Computed values

Q: What does HSE06 hybrid DFT give for PbCo2F6 [P-31m] (remark: doubtful)?
A: The calculated largest eigenvalue gap in the neighborhood of the Fermi level is 4.718 eV.

Q: What does PBE0-1/3 give for a neutral native Li interstitial in Li₆PO₅Br [F-43m, #216] (52-atom simulation cell) (remark: doubtful: the moment doesn't fit the electron count, so bands are partly filled on this k-mesh)?
A: The calculated largest eigenvalue gap in the neighborhood of the Fermi level is 6.817 eV, the calculated energy separation between the highest filled and lowest empty states is 0.000 eV, the net spin magnetization integrated over the cell is 0.750 Bohr magnetons and the largest single-site spin moment (m_max) is 0.007 Bohr magnetons.

Q: What does DD-PBE0 give for Li₂Sn₂Se₃ [P-1, #2]?
A: The calculated largest eigenvalue gap in the neighborhood of the Fermi level is 0.592 eV and the calculated energy separation between the highest filled and lowest empty states is 0.592 eV.

Task: estimate the r2SCAN0 result for ordered In₀.₇₅Ga₀.₂₅As₀.₈₇₅Sb₀.₁₂₅ [Cm, #8].
Answer: calculated largest eigenvalue gap in the neighborhood of the Fermi level 0.568 eV and calculated energy separation between the highest filled and lowest empty states 0.568 eV

Q: What does HSE06 hybrid DFT give for Bi at the Ge position in Mg₂GeO₄ (magnesium orthogermanate) [Imma, #74] (12.5% Bi doping) (remark: doubtful)?
A: The calculated largest eigenvalue gap in the neighborhood of the Fermi level is 1.962 eV.
In the lab, Mg2GeO4 (spinel, Fd-3m) shows an optical gap of 5.1 eV (film, spectroscopic ellipsometry).

Task: estimate the WC result for S at the N position (next to 1 Al, 3 Sc and 2 Y) in YSc₄AlN₆ [Cm, #8] (sublattice concentration 1/12).
Answer: calculated largest eigenvalue gap in the neighborhood of the Fermi level 0.232 eV and calculated energy separation between the highest filled and lowest empty states 0.000 eV

Q: What does GW (G0W0 from PBEsol) give for BiS₂ (bismuth disulfide) [C2/m, #12]?
A: The calculated largest eigenvalue gap in the neighborhood of the Fermi level is 1.402 eV and the calculated energy separation between the highest filled and lowest empty states is 1.402 eV.
Measurements on BiS2 (C2/m) find a band gap of 1.1 eV (monoclinic high-pressure phase, powder, UV-Vis-NIR spectroscopy).

Task: estimate the r2SCAN meta-GGA result for a neutral vacancy on the Se sublattice in ordered PbS₀.₇₅Se₀.₂₅ [P-1, #2] (32-atom simulation cell).
Answer: calculated largest eigenvalue gap in the neighborhood of the Fermi level 0.337 eV and calculated energy separation between the highest filled and lowest empty states 0.337 eV